Calculated properties

At the r2SCAN with the gap of HSE06, with independent particles level, double perovskite barium magnesium tungstate (space group No. 225) shows a max. principal RI (λ = 450 nm) of 2.19.
At the HSE06 hybrid DFT level, La$_2$MgO$_4$ (space group No. 64) shows a theoretical band gap of 4.85 eV.
According to r2SCAN meta-GGA, Hf$_5$Sn$_3$ (space group No. 193) has a mean atomic volume of 21.8 Å3/atom. In the lab, it shows a volume of 21.79 Å³/atom (diffraction).
According to strained cells' levels (r2SCAN, without spin-orbit coupling), silver aluminum telluride (AgAlTe$_2$) (space group No. 122) (temperature: 600, bands: hse06, carriers: electrons, doping: 19) has an electron deformation potential of 6.3 eV.
According to r2SCAN meta-GGA, Sc3Zr2N4 (space group P-3m1) has a ratio of the second-largest to the largest principal plasma energy of 1, a solar absorptance α$_s$ (flat surface) of 42 %, a daylight transmittance at a film thickness of 10 nm of 45 %, a plasmonic quality factor −ε$_1$/ε$_2$ at 633 nm of 0.53, an optical reflectivity at a wavelength of 633 nm of 62 % and a reflectance contrast between polarisations at 633 nm of 1 points.
According to Meep, on r2SCAN, Cu$_3$Ir$_4$O$_{12}$ (space group No. 204) has a wire-grid polarizer extinction ratio at 365 nm of 14.3 dB and a TM transmittance of the wire-grid polarizer at 365 nm of 70 %.
At the rev-vdW-DF2 level, Bi$_2$Sn$_2$S$_5$ (space group No. 62) shows a net magnetic moment μ of 0.00 μ_B/atom.
At the HSE06 hybrid DFT level, BaAgBiSe$_3$ (space group No. 14) shows a theoretical band gap of 2.23 eV.
According to r2SCANh, barium pyrovanadate (Ba$_2$V$_2$O$_7$) (space group No. 2) has a formation energy from the elements of -3.06 eV per atom.
At the r2SCAN meta-GGA level, the NbVCr (112) surface (space group No. 74) shows a surface energy σ of 2.85 J/m².
At the r2SCAN meta-GGA level, the TiNb$_2$C$_2$ (10-1) surface (space group No. 15) shows an electron work function of 3.84 eV.
At the r2SCAN+rVV10 level, Y$_6$CoBi$_2$ (space group No. 44) shows a formation energy from the elements of -0.56 eV per atom.
According to DFT (PBEsol), Tm$_3$Sb (space group No. 86) has a mean atomic volume of 27.1 Å3/atom. In experiments on it, the volume is 27.97 Å³/atom (273 K, diffraction).
At the r2SCAN+D4 level, GaSe2 (space group P-1) shows a mass density of 4.87 g/cc and an energy above the lowest-energy combination of other phases of 89 meV atom⁻¹.
At the DFT-LDA level, NiInSb (space group F-43m) shows a mass density of 8.54 g/cc, an energy above the lowest-energy combination of other phases of 37 meV atom⁻¹ and a density of states at the Fermi level of 0.35 per eV per atom.
At the r2SCAN meta-GGA level, CaCoN (space group No. 131) shows an incompressibility of 109 GPa.
According to r2SCAN meta-GGA, Y$_2$GaAs (space group No. 63) has a mass density of 5.46 g/cc, an energy above the lowest-energy combination of other phases of 15 meV atom⁻¹, a cohesive energy of the solid of 4.77 eV per atom and a density of states at the Fermi level of 0.39 per eV per atom.
According to r2SCAN meta-GGA, the (100) surface of GaAlI4 (space group Pnna) has a surface energy σ of 0.05 J/m².
According to Boltzmann equation in r2SCAN, Lu(SeO$_3$)Cl (space group No. 62) has an off-diagonal share of the lattice thermal conductivity at 300 K from r2SCAN Boltzmann transport of 9.60 %, a ratio of maximum to minimum directional lattice thermal conductivity at 300 K from the Boltzmann transport equation with the r2SCAN functional of 3.05, a 300 K lattice thermal conductivity (LTC) in the lowest-κ direction from r2SCAN Boltzmann transport calculations of 1.24 W m-1 K-1, a mean phonon Γ/ω at 300 K (r2SCAN BTE) of 2.52 %, a κ$_l$,avg (300 K, phonon BTE, r2SCAN) of 2.40 W m-1 K-1 and a mean phonon thermal conductivity κ$_{ph}$ at 300 K and 20 nm grain size calculated with the r2SCAN functional of 1.35 W m-1 K-1.
At the r2SCAN meta-GGA level, Mn$_2$CoPb$_3$ (space group No. 65) shows a net magnetic moment μ of 1.55 μ_B/atom.
According to anisotropic Eliashberg theory in r2SCAN, KNa2 (space group P63/mmc) has an anisotropic Eliashberg Tc with the r2SCAN functional (incl. SOC correction, if any) of 0.0 K.
At the HSE06 hybrid DFT level, SrAl2O4 (space group P21) shows a phonon thermal conductivity along a at 300 K from the BTE with HSE06 force constants of 2.71 W m-1 K-1, a b-axis lattice thermal conductivity at 300 K (HSE06, phonon BTE) of 2.33 W m-1 K-1, a κ$_L$,c (300 K, BTE, HSE06) of 2.73 W m-1 K-1, a κ-weighted median phonon MFP (HSE06, BTE, 300 K) of 29.7 nm, a κ$_L$,avg (300 K, isotopically pure, BTE, HSE06) of 2.60 W m-1 K-1 and a relative weight of the four-phonon channel in the scattering of phonons that carry heat, from HSE06-based Boltzmann transport at 300 K of 9.0 %.
At the r2SCAN meta-GGA level, Laves phase Mg$_2$Cu$_3$Si shows an incompressibility of 110 GPa.
According to HSE06 hybrid DFT, wurtzite-stannite Li$_2$CdGeS$_4$ has a mean atomic volume of 21.3 Å3/atom. Experiment gives Li2CdGeS4 (Pmn21) a volume of 21.10 Å³/atom (296 K, diffraction).